Task: estimate the PET-OMat-S (machine-learned potential) result for sodium chromium oxide (C2/m) (remark: doubtful).
Answer: Hill-averaged shear modulus GH 79.64 GPa, E_Hill 195.9 GPa, VRH Poisson's ratio 0.230, longitudinal wave velocity of the polycrystalline aggregate 7.413 km/s, polycrystalline transverse sound velocity 4.391 km/s and elastic Debye temperature θD 656.0 K

Task: estimate the DFT-LDA result for Hg4SSe2Te (P3m1).
Answer: lowest zone-center optical phonon frequency (negative if imaginary) 14.31 cm^-1

Q: What does PET-OMat-S (machine-learned potential) give for AlGa5As6 (Cm)?
A: The Hill-averaged shear modulus GH is 38.36 GPa, the E_Hill is 94.80 GPa, the VRH Poisson's ratio is 0.236, the empirically predicted hardness HV is 5.792 GPa, the longitudinal wave velocity of the polycrystalline aggregate is 4.806 km/s and the polycrystalline transverse sound velocity is 2.825 km/s.

Task: estimate the HSE06@PBE result for h-boron nitride (+3% uniaxial strain parallel to [1-100]).
Answer: calculated VBM–CBM gap 4.68 eV
Experiment gives unstrained BN (hexagonal, P63/mmc) a band gap of 5.9 eV.

Task: estimate the MACE-MPA-0 (machine-learned potential) result for gamma′-tetracobalt nitride (+1.12% shear deformation between [001] and [110]).
Answer: E(ε) − E(0) 0.377 meV atom⁻¹ and shearing stress (τ) 1.082 GPa

Q: What does DFT (PBEsol) give for cubic argentous oxide (Pn-3m) (+3.6% shear deformation between [001] and [110]) (remark: without LO-TO splitting)?
A: The highest Γ-point phonon frequency is 568 cm^-1.
Experimentally, unstrained Ag2O (Pn-3m) has a highest zone-centre phonon of 540 cm⁻¹ (powder, 300 K, far-infrared absorption).

Q: What does PET-OMAD-S (machine-learned potential) give for RuZrSi (P-62m)?
A: The mean atomic volume is 15.6 Å^3/atom.
When it is measured, the volume is 15.78 Å³/atom (diffraction).

Task: estimate the Stillinger-Weber (force field) result for Cd7HgS6Te2 (P3m1).
Answer: bulk modulus K 57 GPa